Computed values

* PtTe2 [P-3m1]: vdW-DF2 (remark: doubtful: it relaxed to a cell whose proportions differ from the given one's by over 8%) volume 31.0 Å³ per atom [measured: volume 24.43 Å³/atom (diffraction)]
* Li6TeO6 (lithium orthotellurate) [R-3, no. 148], +3.6% (0001) biaxial strain: GGA-PBE volume 10.6 Å³ per atom [measured: unstrained Li6TeO6 (R-3): volume 9.69 Å³/atom (diffraction)]
* GaB2N3 [Imm2, no. 44], -1.6% (001) biaxial strain: GGA-PBEsol volume 7.2 Å³ per atom
* CoZnTe2 [R-3m, no. 166]: GGA-PBE volume 21.8 Å³ per atom
* La3YO6 [Pm, no. 6], -1.5% (001) biaxial strain: SevenNet-0 (machine-learned potential) volume 15.8 Å³ per atom
* ordered Ba0.5Sr0.5TiO3 [Amm2, no. 38], +2% (001) biaxial strain: GGA-PBEsol volume 12.6 Å³ per atom
* SnGeSi4O12 [C2, no. 5], -1.6% (001) biaxial strain: SevenNet-l3i5 (machine-learned potential) volume 13.8 Å³ per atom
* beta-silicon nitride, under an applied pressure of 7.5 GPa: MACE-MPA-0 (machine-learned potential) volume 10.3 Å³ per atom [measured: Si3N4 (P63/m) at ambient pressure: volume 10.39 Å³/atom (150 K, diffraction)]